Computed values

Within r2SCAN meta-GGA, Ti3Nb2N6 [Cmmm] is found to have a formation energy per atom of -1.57 eV/atom.
Within r2SCAN meta-GGA, PbSb2O6-type calcium metaantimonate(0001) surface [P-31m, No. 162] (remark: may be polar) is found to have a specific surface energy of 2.23 J/m2.
CuHg2InS4 [Pmn21, No. 31] was studied in HSE06 hybrid DFT, where its calculated lowest direct bandgap equals 0.73 eV and its calculated band gap including spin-orbit coupling equals 0.72 eV.
Ti4N3 [C2/m, No. 12] was studied in r2SCAN meta-GGA, where its ρ_calc equals 5.15 g cm⁻³, its E_hull (compound itself excluded from the hull) equals 1 meV/atom, its cohesive energy Ec equals 6.50 eV/atom and its electronic density of states at the Fermi level N(EF) equals 0.48 per eV per atom.
Within r2SCAN meta-GGA, Mg8ZnN6 [P63/mcm] is found to have a ρ_calc of 3.07 g cm⁻³, an E_hull (compound itself excluded from the hull) of 51 meV/atom and a cohesive energy Ec of 3.71 eV/atom.
Within r2SCAN meta-GGA, Y3AgF10 [Fm-3m, No. 225] is found to have a calculated band-gap energy of 4.38 eV.
A neutral S vacancy in LuCuHfS4 [P4122] (S-rich) was studied in r2SCAN meta-GGA, where its formation energy equals 3.41 eV.
The (110) surface of rutile TiO2 [P42/mnm] was studied in r2SCAN meta-GGA, where its ionization energy equals 7.61 eV. Experimentally, the (110) surface of TiO2 (P42/mnm) has an ionisation energy of 8 eV ((110) face).
Within r2SCAN meta-GGA, Sc8InS4 [I4/m, No. 87] is found to have a volume per atom of 20.7 Å^3/atom.
Within r2SCAN meta-GGA, LiAlC [F-43m, No. 216] is found to have a bulk modulus K of 137 GPa.
HgBe3Te4 [P63mc] was studied in r²SCAN+rVV10, where its formation energy per atom equals -0.35 eV/atom.
Be7Al2P2S4Cl6 [C222, No. 21] was studied in r²SCAN+rVV10, where its net magnetic moment μ equals 0.00 μB per atom.